Task: estimate the GW (G0W0 from PBEsol) result for KRhSe2 (P-3m1).
Answer: calculated smallest valence-to-conduction band gap at the same k-point 1.450 eV

Q: What does HISS give for a (11-20)-oriented SrCuO6I surface (P312) (slab thickness = 5.1 Å)?
A: The calculated smallest valence-to-conduction band gap at the same k-point is 2.973 eV and the maximum local spin moment is 0.662 μ_B.

Task: estimate the HSE06 result for the (001) surface of ThCl4 (I41/a) (12.8 Å film).
Answer: calculated smallest valence-to-conduction band gap at the same k-point 5.575 eV

Q: What does HSEsol give for the (100) surface of NaCdPS4 (I-4) (12.8 Å film)?
A: The calculated smallest valence-to-conduction band gap at the same k-point is 3.558 eV.

Task: estimate the PBEsol+D3(BJ) result for rock-salt NaCl (Fm-3m).
Answer: calculated smallest valence-to-conduction band gap at the same k-point 5.242 eV
Experiment gives NaCl (Fm-3m) a band gap of 8.61 eV (NaCl structure).

Q: What does HSE06 give for Cd3ZnTe4 (Pmc2_1)?
A: The calculated smallest valence-to-conduction band gap at the same k-point is 1.629 eV.

Task: estimate the HISS+SOC result for the (100) surface of AgAlO2 (Pna21) (13.4 Å film).
Answer: calculated smallest valence-to-conduction band gap at the same k-point 3.077 eV

Q: What does N12-SX give for BaCuSF (P4/nmm)?
A: The calculated smallest valence-to-conduction band gap at the same k-point is 2.800 eV.
In experiments on it, the band gap is 3.2 eV (optical measurement).

Task: estimate the HSE06 result for a (110)-oriented KCuH2 surface (C2/m) (slab thickness = 8.3 Å).
Answer: calculated smallest valence-to-conduction band gap at the same k-point 2.917 eV

Task: estimate the vdW-DF-cx result for the (001) surface of CdTe (P42/mnm) (11.5 Å film).
Answer: calculated smallest valence-to-conduction band gap at the same k-point 1.451 eV
Measurements on bulk CdTe (F-43m) find a band gap of 1.56 eV (0 K).

Q: What does HSE03 give for a (001)-oriented PbSnSe2 surface (P4/nmm) (slab thickness = 12.1 Å)?
A: The calculated smallest valence-to-conduction band gap at the same k-point is 0.774 eV.

Q: What does HSE06+D3 give for a 2D sheet of Hf2S3Se (Pm) (layer number N = 1)?
A: The calculated smallest valence-to-conduction band gap at the same k-point is 1.772 eV.

Q: What does r2SCAN give for a (110)-oriented chalcopyrite MgSnSb2 surface (slab thickness = 6.9 Å)?
A: The calculated smallest valence-to-conduction band gap at the same k-point is 0.506 eV.

Q: What does HSE06 give for GaAl4As3Sb2 (I-4m2)?
A: The calculated smallest valence-to-conduction band gap at the same k-point is 1.532 eV.

Q: What does HSE06 give for a (110)-oriented Al2SiS surface (I-42d) (slab thickness = 7.8 Å)?
A: The calculated smallest valence-to-conduction band gap at the same k-point is 1.391 eV.

Task: estimate the HSE12s result for the (110) surface of ThS2 (Fm-3m) (11.7 Å film).
Answer: calculated smallest valence-to-conduction band gap at the same k-point 2.478 eV

Task: estimate the HSE12 result for a 2D sheet of WSTe (Pmma) (3L).
Answer: calculated smallest valence-to-conduction band gap at the same k-point 1.776 eV

Q: What does PBEsol give for a (010)-oriented Mg3SeTe2 surface (Cc) (slab thickness = 13.3 Å)?
A: The calculated smallest valence-to-conduction band gap at the same k-point is 2.362 eV.

Q: What does HSE06 give for the (001) surface of beta-PbO2 (P42/mnm) (5.1 Å film)?
A: The calculated smallest valence-to-conduction band gap at the same k-point is 1.693 eV.

Q: What does HSE06 give for the (110) surface of Ga3PAs2 (C2221) (5.3 Å film) (remark: doubtful: the cells may differ in a second way, such as a distortion that only some of them made, so their differences needn't come from the stated change)?
A: The calculated smallest valence-to-conduction band gap at the same k-point is 2.052 eV.

Task: estimate the HISS+SOC result for a (100)-oriented In2AlAs2Sb surface (I-4m2) (slab thickness = 8.6 Å).
Answer: calculated smallest valence-to-conduction band gap at the same k-point 1.577 eV

Q: What does GW (G0W0 from r2SCAN) give for a (010)-oriented In2GaAlSe6 surface (C2/c) (slab thickness = 8.2 Å)?
A: The calculated smallest valence-to-conduction band gap at the same k-point is 2.135 eV.

Q: What does r2SCAN give for a sheet of Pt2S3Se (P2/m) (1 layer)?
A: The calculated smallest valence-to-conduction band gap at the same k-point is 2.016 eV.

Task: estimate the r2SCAN+D3(BJ) result for a 2D sheet of Sn4GeS4Se6 (Cm) (layer number N = 1).
Answer: calculated smallest valence-to-conduction band gap at the same k-point 0.943 eV

Task: estimate the HSE06 result for the (010) surface of YCuSTe (P21/c) (7.4 Å film).
Answer: calculated smallest valence-to-conduction band gap at the same k-point 1.562 eV

Q: What does MS0 give for the (110) surface of WAlO4 (C2/m) (14.5 Å film)?
A: The calculated smallest valence-to-conduction band gap at the same k-point is 0.947 eV.

Q: What does PBEsol give for a (010)-oriented MgCd2O3 surface (Cc) (slab thickness = 5.2 Å)?
A: The calculated smallest valence-to-conduction band gap at the same k-point is 1.394 eV.

Task: estimate the HSE06 result for Cd2SeTe (Pmc21).
Answer: calculated smallest valence-to-conduction band gap at the same k-point 1.392 eV

Task: estimate the r2SCAN+rVV10 result for a sheet of WMoS4 (Cmm2) (4 layers).
Answer: calculated smallest valence-to-conduction band gap at the same k-point 1.801 eV
In experiments on bulk Mo0.5W0.5S2 (alloy, 2H, P63/mmc), the smallest direct gap is 1.94 eV (80 K, reflectance spectroscopy).

Q: What does PBEsol give for a (010)-oriented Ba2ThCu2S5 surface (C2/m) (slab thickness = 8.1 Å)?
A: The calculated smallest valence-to-conduction band gap at the same k-point is 1.048 eV.

Q: What does HSE06+D3 give for a 2D sheet of Sn3S4Se2 (R3) (3L)?
A: The calculated smallest valence-to-conduction band gap at the same k-point is 2.022 eV.

Q: What does HISS give for the (100) surface of AgHg2AlS4 (I-42m) (11.5 Å film)?
A: The calculated smallest valence-to-conduction band gap at the same k-point is 2.763 eV.